First-principles data

| Crystal | Symmetry | System | Method | Remark | Result | experimental value |
|---|---|---|---|---|---|---|
| Ni2InGa | P-6m2 | spin-orbit: if heavy | r2SCAN | - | resistivity at 300 K of a square wire 8 nm wide in r2SCAN, with any correction for spin-orbit coupling 8.8 μΩ cm | - |
| Rh3PbGe2 | P6/mmm | - | r2SCAN | - | density 10.42 g/cm³; energy above competing phases 52 meV/atom; cohesive energy 4.87 eV/atom; states at Fermi level 0.33 per eV per atom | - |
| ReB3 | P63/mmc | - | r2SCAN | - | formation energy -0.03 eV/atom | - |
| L12 TiIr3 | Pm-3m | - | r2SCAN | - | volume 14.3 Å³/atom | volume = 14.36 Å³/atom (diffraction) |
| CuAlSi2As4 | I-4 | (110) surface | r2SCAN | perhaps lowered by a distortion | surface energy 0.86 J/m2 | - |
| Cu2In2Se3S | C2 | - | r2SCAN | - | calculated band gap 0.15 eV | CuInS0.5Se1.5 (alloy, I-42d): band gap = 1.0 eV (film, spray pyrolysis) |
| α-magnesium bismuthide | P-3m1 | - | HSE06 | - | calculated least direct gap 0.37 eV | - |
| vanadium monoxide (VO) | Pmmn | - | r2SCAN | - | volume 9.7 Å³/atom | VO (Fm-3m): volume = 8.74 Å³/atom (diffraction) |
| Be6Al4Si8C11N4 | P3m1 | - | r2SCAN+rVV10 | - | volume 9.4 Å³/atom | - |
| RuSi7(41-50) slab | R-3 | - | r2SCAN | - | surface energy 1.30 J/m2 | - |
| Ca5Ge3 | I4/mcm | - | PBEsol | - | formation energy -0.67 eV/atom | - |
| Ga3Rh5O12 | P1 | temperature: 300 | r2SCAN | - | lattice thermal conductivity in its best direction at 300 K by the Boltzmann equation in r2SCAN 18.13 W/(m K); mean lattice thermal conductivity with one isotope of each element at 300 K by the Boltzmann equation in r2SCAN 17.11 W/(m K); share of the heat-carrying phonons' scattering that is by four-phonon collisions at 300 K by the Boltzmann equation in r2SCAN 3.1 %; free path beyond which half of the heat is carried at 300 K by the Boltzmann equation in r2SCAN 97.6 nm; lattice thermal conductivity along a at 300 K by the Boltzmann equation in r2SCAN 16.38 W/(m K); lattice thermal conductivity along b at 300 K by the Boltzmann equation in r2SCAN 16.93 W/(m K) | - |